Simulation summary

Crystal; Space group; Case; measured; Functional; Remark; Result
Sr₂LuBiO₆; R3̄, rhombohedral; bismuth-site tungsten (WBi), 1 out of 4; -; GGA-PBEsol; doubtful: two programs disagree under PBEsol; theoretical widest gap near the Fermi level 1.627 eV
Cu2ZnGeTe4; I-42m; Pb substituting for Cu, 1 in 8; -; HSE06; -; "theoretical widest gap near the Fermi level 0.306 eV; theoretical gap between filled and empty levels 0.000 eV"
Pb3O4; P42/mbc; As substituting for Pb (6-fold site), 1 in 12; undoped Pb3O4 (P42/mbc): band gap 2.1 eV (powder, optical); HSE06; -; "theoretical widest gap near the Fermi level 1.075 eV; theoretical gap between filled and empty levels 0.000 eV"
GaN; -; gallium-site gold (AuGa), 1 out of 18; undoped GaN (hexagonal, P63mc): band gap 3.5 eV (0 K); HSE06; -; "theoretical widest gap near the Fermi level 1.178 eV; theoretical gap between filled and empty levels 0.000 eV; net spin moment of the cell 2 μB; largest spin moment on one atom 0.544 μB"
Rb₂CaMgBi₂; P4̄m2, tetragonal; neutral rubidium-on-calcium antisite (RbCa), supercell size: 24 atoms; -; r²SCAN; -; "theoretical widest gap near the Fermi level 0.517 eV; theoretical gap between filled and empty levels 0.000 eV"
ordered Rb₀.₇₅K₀.₂₅H; Pm3̄m, cubic; neutral hydrogen vacancy defect (VH) (next to 6 Rb), supercell size: 32 atoms; -; r2SCAN+D3(BJ)-ATM; -; "theoretical widest gap near the Fermi level 2.454 eV; theoretical gap between filled and empty levels 0.509 eV"
Zr₆Si₂O₁₅F; P1, triclinic; dopant pair: middle; -; optB88-vdW; -; "theoretical widest gap near the Fermi level 3.535 eV; theoretical gap between filled and empty levels 0.000 eV"
Sc₂V₂O₇; C2/m, monoclinic; -; -; LDA+U; -; "theoretical widest gap near the Fermi level 2.080 eV; theoretical gap between filled and empty levels 0.491 eV"
Cu₄Zn₂Sn₂SeS₇; P1, triclinic; two dopants in close proximity; -; HSE06; -; "theoretical widest gap near the Fermi level 1.255 eV; theoretical gap between filled and empty levels 1.255 eV"
CuSiO₃; Pmma, orthorhombic; silicon-site tin (SnSi), Sn doping level: 12.5%; undoped CuSiO3 (dehydrated dioptase, R-3): band gap 3.52 eV (powder, 300 K, UV-VIS reflectance); evGW0@r2SCAN; not the ground state; "theoretical widest gap near the Fermi level 4.619 eV; theoretical gap between filled and empty levels 4.619 eV"
Zn3Mo2O9; P21/m; -; -; PBEsol+U; -; "theoretical widest gap near the Fermi level 3.774 eV; theoretical gap between filled and empty levels 3.774 eV"
ZrSnSe₄; Cmc2₁, orthorhombic; zirconium-site lanthanum (LaZr), 1 out of 6; -; rVV10; -; "theoretical widest gap near the Fermi level 0.444 eV; theoretical gap between filled and empty levels 0.000 eV"
ZnGeO₃ ilmenite; -; zinc-site tantalum (TaZn), 1 out of 8; -; HSE06; -; "theoretical widest gap near the Fermi level 2.238 eV; theoretical gap between filled and empty levels 0.000 eV"
In5As3S3; Pm; -; -; HSE06; -; "theoretical widest gap near the Fermi level 0.975 eV; theoretical gap between filled and empty levels 0.975 eV"
CsAgBr2Cl; I4/mmm; neutral Br-on-Ag antisite (4-fold site), 30-atom cell; -; HSE12; -; "theoretical widest gap near the Fermi level 2.401 eV; theoretical gap between filled and empty levels 0.000 eV; largest spin moment on one atom 0.197 μB"
RbC3O3; C2/m; -; -; r2SCAN+D4; -; "theoretical widest gap near the Fermi level 2.670 eV; theoretical gap between filled and empty levels 1.341 eV"
half-Heusler ZrPdGe; F-43m; Hf substituting for Zr, 1 in 8; -; TASK; -; "theoretical widest gap near the Fermi level 0.856 eV; theoretical gap between filled and empty levels 0.856 eV"
Rb₂PoBr₆; Fm3̄m, cubic; -; -; HSE06; -; "theoretical widest gap near the Fermi level 3.296 eV; theoretical gap between filled and empty levels 3.296 eV"
RbSnCl₂I; P1̄, triclinic; -; -; TM; -; "theoretical widest gap near the Fermi level 2.180 eV; theoretical gap between filled and empty levels 2.180 eV"
LaYO2Te; I4mm; -; -; r²SCAN; -; "theoretical widest gap near the Fermi level 2.015 eV; theoretical gap between filled and empty levels 2.015 eV"
GaGeO₃; P3̄1m, trigonal; gallium-site aluminum (AlGa), 1 out of 6; -; HSE06; -; "theoretical widest gap near the Fermi level 4.129 eV; theoretical gap between filled and empty levels 4.129 eV"
TlO₄Br; Pnma, orthorhombic; thallium-site cadmium (CdTl), 1 out of 4; -; DD-r2SCANH; -; "theoretical widest gap near the Fermi level 2.304 eV; theoretical gap between filled and empty levels 0.000 eV"
BaYBSe4; P21/m; -; -; HSE06; -; "theoretical widest gap near the Fermi level 2.256 eV; theoretical gap between filled and empty levels 2.256 eV"
Cs₂TeOF₄; Cmcm, orthorhombic; -; -; HSE06; -; "theoretical widest gap near the Fermi level 6.654 eV; theoretical gap between filled and empty levels 6.654 eV"
HfSn₂GeO₈; P4̄m2, tetragonal; oxygen-site sulfur (SO) (next to 1 Hf and 2 Sn), 1 out of 16; -; LDA; -; "theoretical widest gap near the Fermi level 1.147 eV; theoretical gap between filled and empty levels 1.147 eV"
ordered Sn₀.₃Ge₀.₁Si₀.₆; R3m, rhombohedral; tin-site bismuth (BiSn) (site 2 of 3), 1 out of 12; -; HSE06; -; "theoretical widest gap near the Fermi level 0.210 eV; theoretical gap between filled and empty levels 0.000 eV"
Sr₂TiPbO₆; P2₁/c, monoclinic; -; -; r²SCAN; -; "theoretical widest gap near the Fermi level 2.306 eV; theoretical gap between filled and empty levels 2.306 eV"
KCaClBr₂; Cmcm, orthorhombic; potassium-site strontium (SrK), 1 out of 6; -; rev-vdW-DF2; -; "theoretical widest gap near the Fermi level 4.288 eV; theoretical gap between filled and empty levels 0.000 eV"
Cs₂PtCl₂Br₂; Pmm2, orthorhombic; -; -; WC; -; "theoretical widest gap near the Fermi level 1.940 eV; theoretical gap between filled and empty levels 1.940 eV"
ScAgP₂Se₆; -; selenium-site bismuth (BiSe) in a sheet, 1 out of 18; -; HSE06; -; "theoretical widest gap near the Fermi level 1.485 eV; theoretical gap between filled and empty levels 0.000 eV"
Ba₂Zr₃O₈; C2/m, monoclinic; zirconium-site lutetium (LuZr) (site 1 of 2), 1 out of 6; -; r2SCANh; doubtful: the cell isn't fully relaxed; "theoretical widest gap near the Fermi level 4.610 eV; net spin moment of the cell 1 μB; largest spin moment on one atom 0.197 μB"
Cd6S5Se; P-4m2; -; -; M06-2X; -; "theoretical widest gap near the Fermi level 4.147 eV; theoretical gap between filled and empty levels 4.147 eV"